DFT results

1. SrMg2Sb2 (strontium magnesium antimonide) (P-3m1), cell parameters taken from CaMg2Sb2: DFT-LDA directional harmonic mean hole mass ⟨1/mh*⟩⁻¹ 0.212 m0
2. zinc-blende AlP, under an applied pressure of 1.5 GPa: r²SCAN directional harmonic mean hole mass ⟨1/mh*⟩⁻¹ 0.362 m0
3. rhombohedral GeTe, +0.8% (0001) biaxial strain: SCAN (remark: doubtful) directional harmonic mean hole mass ⟨1/mh*⟩⁻¹ 0.124 m0 [expt.: GeTe (R3m): hole mass = 0.3 m_e (2e+20 carriers per cm³, density-of-states)]
4. CdTe (cadmium telluride), under an applied pressure of 2 GPa: GGA-PBEsol directional harmonic mean hole mass ⟨1/mh*⟩⁻¹ 0.150 m0, GH 13.16 GPa, aggregate Young's modulus Y (VRH) 36.34 GPa, elastic constant C11 60.97 GPa, elastic constant C12 45.67 GPa [expt.: CdTe (F-43m) at ambient pressure: hole mass = 0.72 mₑ (of the heavy hole), shear modulus = 14.2 GPa, Young's modulus = 36.5 GPa (polycrystal, 298 K, hot-pressed), C11 = 53.8 GPa (293 K), C12 = 36.8 GPa (298 K)]
5. InGaN2 (P3m1), +2.4% biaxial strain in the (0001) plane: GLLB-SC directional harmonic mean hole mass ⟨1/mh*⟩⁻¹ 0.258 m0
6. BN (P-6m2): DFT-LDA (remark: doubtful) directional harmonic mean hole mass ⟨1/mh*⟩⁻¹ 0.879 m0
7. wurtzite AlAs (P63mc): GGA-PBE directional harmonic mean hole mass ⟨1/mh*⟩⁻¹ 0.273 m0
8. hexagonal La2O2S, +1.6% (0001) biaxial strain: DFT-LDA directional harmonic mean hole mass ⟨1/mh*⟩⁻¹ 1.722 m0
9. Sc2GaAlN4 (R3m): GGA-PBEsol directional harmonic mean hole mass ⟨1/mh*⟩⁻¹ 0.656 m0, GH 142.9 GPa, aggregate Young's modulus Y (VRH) 354.0 GPa, elastic constant C11 449.9 GPa, elastic constant C12 129.2 GPa
10. zinc-blende SiGe (F-43m), at 1.5 GPa: GFN1-xTB (tight binding) directional harmonic mean hole mass ⟨1/mh*⟩⁻¹ 0.214 m0
11. B2PSb (P-4m2), under an applied pressure of 2 GPa: GGA-PBEsol directional harmonic mean hole mass ⟨1/mh*⟩⁻¹ 0.238 m0
12. GaBP2 (P-4m2): r²SCAN directional harmonic mean hole mass ⟨1/mh*⟩⁻¹ 0.244 m0